Calculated properties

With r2SCAN meta-GGA, we obtain for Ba$_2$Tl$_3$Sn in P3m1 a calculated band gap E$_g$ of 0.00 eV.

With GW (G₀W₀@r2SCAN), we obtain for Tl$_5$Se$_2$I in I4/mcm (start: r²SCAN) a calculated band gap E$_g$ of 1.29 eV.

With DFT (PBEsol), we obtain for Ca$_2$Mg$_2$Cd$_7$ in Ibam a calculated band gap E$_g$ of 0.00 eV.

With HSE06 hybrid DFT, we obtain for CuSbCl$_4$ in I4$_1$/a a calculated band gap E$_g$ of 2.47 eV.

With HSE06 hybrid DFT, we obtain for NaLi$_2$Bi in Fm$\bar{3}$m a calculated band gap E$_g$ of 0.84 eV.

Calculations on Pb$_2$CuIn$_3$Se$_7$ in Cm with HSE06 hybrid DFT yield a calculated band gap E$_g$ of 1.01 eV.

With r2SCAN meta-GGA, we obtain for Ba$_3$ZnS$_4$ in Cmc2$_1$ a calculated band gap E$_g$ of 2.75 eV.

With HSE06 hybrid DFT, we obtain for Zn$_2$P$_2$O$_7$ in C2/c a calculated band gap E$_g$ of 6.01 eV.

With HSE06 hybrid DFT, we obtain for RbTaWO6 in Imma a calculated band gap E$_g$ of 4.24 eV. As measured, RbTaWO6 (Fd-3m) has a band gap of 3.8 eV (powder).

With HSE06 hybrid DFT, we obtain for LiCaAs in P6$_3$/mmc a calculated band gap E$_g$ of 1.64 eV.

With r2SCAN meta-GGA, we obtain for LiTlO2 in I41/amd a calculated band gap E$_g$ of 0.64 eV.

Calculations on KH4ClF4 in P2 with HSE06 hybrid DFT yield a calculated band gap E$_g$ of 7.39 eV.

Calculations on Pt$_2$SeBr$_2$ in I$\bar{4}$m2 with HSE06 hybrid DFT yield a calculated band gap E$_g$ of 1.98 eV.

Calculations on KSbP2S6 in P212121 with HSE06 hybrid DFT yield a calculated band gap E$_g$ of 3.23 eV. Experimentally, KSbP2S6 (P21) has an optical gap of 2.9 eV (give or take 0.1, at room temperature, by diffuse reflectance, on a powder).

With HSE06 hybrid DFT, we obtain for LaPS$_4$ in I4$_1$/acd a calculated band gap E$_g$ of 3.54 eV.

Calculations on Cs$_2$(NO$_2$)Cl in Pmm2 with HSE06+D3 yield a calculated band gap E$_g$ of 4.08 eV.

Calculations on LiGaO2 in Pna21 with HSE06 hybrid DFT yield a calculated band gap E$_g$ of 5.09 eV. In the lab, it shows a band gap of 5.2 eV.

With HSE06 with spin-orbit coupling, we obtain for TlCuS in P4/nmm a calculated band gap E$_g$ of 0.67 eV.

With G0W0 with spin-orbit coupling, we obtain for NbS$_2$Br$_2$ in C2/m a calculated band gap E$_g$ of 2.66 eV.

With r2SCAN meta-GGA, we obtain for TlLaMo$_2$O$_8$ in I$\bar{4}$ a calculated band gap E$_g$ of 2.37 eV.

Calculations on Ta$_4$PTe$_4$ in P4/mcc with r2SCAN+rVV10 yield a calculated band gap E$_g$ of 0.00 eV.

With r2SCAN+rVV10, we obtain for K$_{11}$Na$_{10}$Cl$_{21}$ in C2/m a calculated band gap E$_g$ of 5.61 eV.

With HSE06 hybrid DFT, we obtain for Ca$_2$AsH in P4/nmm a calculated band gap E$_g$ of 1.47 eV.

With r2SCAN+rVV10, we obtain for RbBrCl$_2$ in Pnma a calculated band gap E$_g$ of 2.86 eV.